First-principles data

When CoPtH6 in R-3 is calculated with RPA@PBEsol (remark: doubtful: it includes the strain energy of another functional's geometry), the formation energy is 0.30 eV per atom. When double perovskite Ba2MgWO6 in Fm-3m is calculated with PBEsol, the formation energy is -2.88 eV per atom. We ran r2SCAN on BaMg4Ge3 in P4/mmm and found that its formation energy is -0.49 eV per atom. We ran SevenNet-0 (machine-learned potential) on Mg3Zn3GeSe8 in C2/m and found that its formation energy is -0.69 eV per atom. We ran LDA on HfZr2S5Se in P3m1 and found that its formation energy is -1.65 eV per atom. When Bi4As2Se3S in Cm is calculated with PBEsol, the formation energy is -0.23 eV per atom. When Ag2InBS4 in I-4 is calculated with r2SCAN, the formation energy is -0.47 eV per atom. We ran PBEsol on Sr2HfZrO6 in Cm and found that its formation energy is -3.30 eV per atom. When RhGe (Pnma) is measured, the formation enthalpy is -110 kJ/mol (by direct synthesis calorimetry). We ran rMS-RPBEl on FeSi-type rhodium monogermanide and found that its formation energy is -0.58 eV per atom. We ran r2SCAN on BeZn3Se2STe in Cm and found that its formation energy is -0.78 eV per atom. We ran r2SCAN on In2Al2As3Bi in Amm2 and found that its formation energy is -0.34 eV per atom. When ScInW2O8 in P-3m1 is calculated with HSE06, the formation energy is -2.33 eV per atom. We ran r2SCAN+SOC on KIrS2 in P-3m1 and found that its formation energy is -0.89 eV per atom. When Mg2Al3GaO8 in R-3m is calculated with PBEsol, the formation energy is -2.83 eV per atom. When RuPt in P4/nmm is calculated with HSE06, the formation energy is -0.04 eV per atom. We ran RPA@r2SCAN on WTaC2 in Pmm2 and found that its formation energy is -0.23 eV per atom. We ran PET-OMat-S (machine-learned potential) on Nb2CSb in R-3m and found that its formation energy is -0.40 eV per atom. When TiTaO4 in I4_1md is calculated with BEEF-vdW, the formation energy is -2.90 eV per atom. We ran LDA on Mg3TeS2 in Cmc21 (remark: doubtful: it includes the strain energy of another functional's geometry) and found that its formation energy is -1.28 eV per atom. We ran PBEsol on CuMg3Zn2 in Amm2 and found that its formation energy is -0.06 eV per atom. We ran PBEsol on NaLaSSe in R3m and found that its formation energy is -1.79 eV per atom. When Ag2ZnGeSe4 in I-4 is calculated with PET-OMAD-S (machine-learned potential), the formation energy is -0.29 eV per atom. When CdZn4SeTe4 in R3m is calculated with LDA, the formation energy is -0.43 eV per atom. When MnFe2Al3 in Cmmm is calculated with HSE06, the formation energy is -0.21 eV per atom.